HgSn4Br8 in C2/m, No. 12
functional: r2SCAN+rVV10
enthalpy of formation: -0.70 eV/atom

Sc5Sn2Sb2 in Cmce, No. 64
functional: r2SCAN
abs(m_spin) on Sc (SOC): 0.15 Bohr magnetons
net spin magnetic moment including spin–orbit interaction: 1.20 μB per formula unit

LaNiO3 in R-3c, No. 167
functional: r2SCAN+U
V/N: 11.4 A^3/atom
expt.: volume = 11.25 Å³/atom (diffraction)

C22H14N4O4 in P-1, No. 2
functional: r2SCAN+rVV10
electron effective mass for density of states calculations: 7.4 m_e
N_C (300 K): 5e+20 cm^-3
CB1–CB2 separation: 0.00 eV
hole mass: 3.9 m_e
valence-band density-of-states effective mass: 5.0 m_e
300 K effective density of valence-band states N_V: 2.8e+20 cm^-3

RbNaZrS3 in C2/c, No. 15
functional: r2SCAN+rVV10 shifted to the HSE06 gap
threshold energy for direct absorption of 1 per micrometer: 3.00 eV
calculated onset energy in excess of the band gap E_g: 0.11 eV
threshold energy for direct absorption of 10 per micrometer: 3.30 eV
direct absorption coefficient at 589 nm: 0.00 per μm
theoretical maximum power conversion efficiency of a 0.5 μm thick solar cell from direct absorption: 4.4 %

Sc2Ti4Sn3N3 in C2/c, No. 15
functional: r2SCAN
V/N: 15.2 A^3/atom

Cs2Gd2Bi2S in I4/mmm, No. 139
functional: r2SCAN+rVV10
EFG tensor eigenvalue V_zz for Cs: -3.76 ×10²¹ V/m²
EFG asymmetry parameter η at the Cs site: 0.00
magnitude of e²qQ/h at the Cs site: 0.312 MHz
max. NQR freq. (Cs): 0.067 MHz
EFG tensor eigenvalue V_zz for Gd: -16.2 ×10²¹ V/m²
EFG asymmetry parameter η at the Gd site: 0.99

LaPd4Cu in Cmmm, No. 65
functional: r2SCAN
enthalpy of formation: -0.60 eV/atom

ordered LaOI0.5Cl0.5 in P4mm, No. 99
functional: r2SCAN shifted to the HSE06 gap + SOC
threshold energy for direct absorption of 1 per micrometer: 5.07 eV
calculated onset energy in excess of the band gap E_g: 0.50 eV
threshold energy for direct absorption of 10 per micrometer: 5.50 eV
direct absorption coefficient at 589 nm: 0.00 per μm
theoretical maximum power conversion efficiency of a 0.5 μm thick solar cell from direct absorption: 0.0 %

SrPd4CuSn2 in R-3m, No. 166
functional: r2SCAN
real part of the dielectric constant at a wavelength of 633 nm: -5.9
imaginary permittivity ε″ at 633 nm: 10

B11 ZrAg in P4/nmm
functional: r2SCAN
G-modulus: 37.5 GPa
elastic modulus: 99.9 GPa
Poisson's ratio: 0.33
theoretical density: 8.14 g/cc
bulk modulus: 100 GPa
universal anisotropy: 1.4

Ac2SnBr8 in C2/m, No. 12
functional: r2SCAN+rVV10
NN Sn–Br separation: 2.97 Å
NN Ac–Br separation: 3.04 Å

KNa3(SeO3)2 in P-3
functional: r2SCAN shifted to the HSE06 gap
threshold energy for direct absorption of 1 per micrometer: 5.82 eV
calculated onset energy in excess of the band gap E_g: 0.28 eV
threshold energy for direct absorption of 10 per micrometer: 6.00 eV
direct absorption coefficient at 589 nm: 0.00 per μm
theoretical maximum power conversion efficiency of a 0.5 μm thick solar cell from direct absorption: 0.0 %

TaPd6Cu5 in Cmmm, No. 65
functional: r2SCAN
interband part of Im ε(ω) at a photon energy of 0.5 eV: 52
interband part of Im ε(ω) at a photon energy of 0.75 eV: 36
interband part of Im ε(ω) at a photon energy of 1 eV: 29
interband part of Im ε(ω) at a photon energy of 1.25 eV: 39
interband part of Im ε(ω) at a photon energy of 1.5 eV: 41
interband part of Im ε(ω) at a photon energy of 2 eV: 28

Ba2PmPaS6 in P21/c, No. 14
functional: HSE06
remark: 4f levels left out
calculated direct band gap: 3.16 eV
calculated band gap with SOC: 2.91 eV
calculated min. direct gap (incl. SOC): 2.92 eV

ZrS in I41md
functional: r2SCAN
dE_g/dP: -6.2 meV/GPa
calculated band-gap deformation potential dE_g/d ln V: 0.92 eV
calculated rate of change of the minimum vertical gap with the natural logarithm of volume: 0.88 eV
bulk modulus: 147 GPa